orthorhombic CoPdNiSi6 (cobalt palladium nickel silicide) (Imm2, no. 44), uniaxially strained by +1.6% along [010] by WC -> electronic density of states near the Fermi level (within about 0.2 eV) 0.184 states/eV per atom
rhombohedral V2MoNiSi2 (vanadium molybdenum nickel silicide) (R3m, no. 160) by PBEsol -> electronic density of states near the Fermi level (within about 0.2 eV) 1.080 states/eV per atom
TaS2 (tantalum sulfide), freestanding sheet by PBEsol -> electronic density of states near the Fermi level (within about 0.2 eV) 0.489 states/eV per atom
stannite-type Cu2MnSnS4 by PBEsol -> electronic density of states near the Fermi level (within about 0.2 eV) 0.154 states/eV per atom, spin polarization around the Fermi energy 21.44 %, largest atomic spin magnetic moment 3.894 μ_B [experimental value: ordered moment = 4.28 μB (single crystal, for Mn, 2 K, single-crystal neutron diffraction)]